First-principles data

Calculations on NiAgIr6 in P4/mmm (fixed PtAgIr6 cell) with HSE yield a computed band gap of 0.00 eV.
Calculations on NbV2P in Cmcm ((001) in-plane biaxial strain of -1%) with PBEsol+DMFT yield a computed band gap of 0.00 eV.
With HSE06+D3(BJ), we obtain for AlS (aluminium monosulfide) in Cmcm (fixed GaS cell) a computed smallest direct gap of 3.144 eV and a hole mass (harmonic mean over directions) of 0.562 m_e.
Calculations on NiCo2Ge2 in Pmma with GGA-PBEsol yield a density of states within about 0.2 eV of the Fermi level of 0.698 states/eV per atom.
With MACE-MPA-0 (machine-learned potential), we obtain for Al2CO (aluminium monoxycarbide) in R-3m a volume of 10.3 Å³/atom.
With PET-OMAD-S+D3(BJ) (machine-learned potential), we obtain for MgHgZn2Te4 in C2 an energy relative to the I-42m order of -6.546 meV/atom.
Calculations on Ti4MoGeSi2 in Imm2 ((001) in-plane biaxial strain of +2.4%) with r²SCAN yield a longest distance from Si to its first shell of neighbours of 2.915 Å and a strain normal to the (001) plane of -2.675 %.
Calculations on Lu3PdNi2 in P4/mmm (biaxially strained by +2% in the (100) plane, cell otherwise fixed) with MS0 yield a density of states within about 0.2 eV of the Fermi level of 0.628 states/eV per atom.
With MACE-MPA-0 (machine-learned potential), we obtain for LaY2RhPd2Sn3 in Amm2 a shear modulus (Hill average) of 35.13 GPa, a Young's modulus (Hill average) of 92.98 GPa, a Poisson's ratio (Hill average) of 0.323, a longitudinal speed of sound in a polycrystal of 4.103 km/s, a transverse speed of sound in a polycrystal of 2.096 km/s and an elastic Debye temperature of 246.5 K.
With rVV10, we obtain for C14H14N4O6 in P-1 (at 1.5 GPa) (remark: without LO-TO splitting) a top optical phonon of 3319 cm-1.
Calculations on CdHgS2 in R3m ((10-10) in-plane biaxial strain of +1.5%) with mBEEF yield a volume of 26.4 Å³/atom.
Calculations on Au2InBi3 in P4/mmm with r²SCAN yield a density of 12.17 g/cm³, a mean distance to the nearest neighbour of 3.175 Å, a lattice constant a of 3.488 Å, a lattice constant c of 12.73 Å and a mean distance from the Au site to its 14 nearest neighbours of 3.383 Å.
Calculations on Mg2CoAl in P63/mmc with AM05 yield a computed band gap of 0.00 eV.
Calculations on UPt in Cmcm (biaxially strained by +3.6% in the (001) plane, cell otherwise fixed) with LDA (remark: doubtful: a label or description may not fit the structure that was computed) yield a largest spin moment on one atom of 0.942 μB.
With MACE-MPA-0 (machine-learned potential), we obtain for Ti3Ru2Ga3 in P-62m an elastic constant C44 of 56.77 GPa, a Poisson's ratio (Hill average) of 0.328, a longitudinal speed of sound in a polycrystal of 5.119 km/s, a transverse speed of sound in a polycrystal of 2.592 km/s and an elastic Debye temperature of 347.1 K.
Calculations on AgCu2I4 in P-42m with HSE yield a computed band gap of 0.00 eV.
Calculations on Cr13CoIr2 in P4/mmm with PBEsol+DMFT yield a largest lasting moment of a d shell in the paramagnet of 1.112 μB and a largest instantaneous moment of a d shell of 2.044 μB.
Calculations on SnSiP2 in I-42d with HSE yield a density of states within about 0.2 eV of the Fermi level of 0.056 states/eV per atom.
With rVV10, we obtain for C5H5FIN in P21/m (remark: doubtful) a hole mass (harmonic mean over directions) of 2.142 m_e.
Calculations on Ba2ZnUO6 in Fm-3m with MACE-MPA-0 (machine-learned potential) yield an energy of formation of -2.92 eV/atom.
Calculations on U2PdC2 in I4/mmm with PBEsol+SOC (remark: doubtful) yield a net moment of 0.37 μB/atom.
With GGA-PBEsol, we obtain for PbCr2O5 in P21/m (remark: not the ground state; without LO-TO splitting) a top optical phonon of 829 cm-1.
Calculations on Cu2GaAlTe2Se2 in C2 with GGA-PBEsol yield a volume of 24.1 Å³/atom.
Calculations on NiAgIr3 in Cm with r²SCAN yield an energy of formation of 0.23 eV/atom.
With GGA-PBEsol, we obtain for Cs2FeF6 in P-3m1 (AFM, alternating (10-11) planes) a net moment of 0.00 μB/atom.
With r²SCAN, we obtain for Sc6ZrTi in Pmm2 a density of 3.590 g/cm³, a mean distance to the nearest neighbour of 3.169 Å, a lattice constant a of 5.171 Å, a lattice constant b of 6.472 Å, a lattice constant c of 5.650 Å and a mean distance from the Ti site to its 12 nearest neighbours of 3.209 Å.
Calculations on NaAlSe2 in I-42d (-1.6% uniaxial strain along [110]) with LDA yield a computed smallest direct gap of 2.443 eV.
With r²SCAN, we obtain for Ba3As2O8 in R-3m a volume of 15.8 Å³/atom. In the lab, it shows a volume of 15.63 Å³/atom (diffraction).
With PBEsol+DMFT, we obtain for Fe3Cu4 in R3 ((10-10) in-plane biaxial strain of +1.5%) a largest lasting moment of a d shell in the paramagnet of 2.014 μB and a largest instantaneous moment of a d shell of 2.456 μB.
With LDA, we obtain for W4AlGeC2 in P-6m2 (remark: doubtful: it includes the strain energy of another functional's geometry) an energy of formation of 0.05 eV/atom.
With GGA-PBEsol, we obtain for Ca2H3Br in P-3m1 (-0.8% uniaxial strain along [0001]) a volume of 14.3 Å³/atom.
Calculations on Mg4Co8Al3Si in Pm-3m (fixed Mg4Rh8Al3Si cell) with HSE yield a computed band gap of 0.00 eV.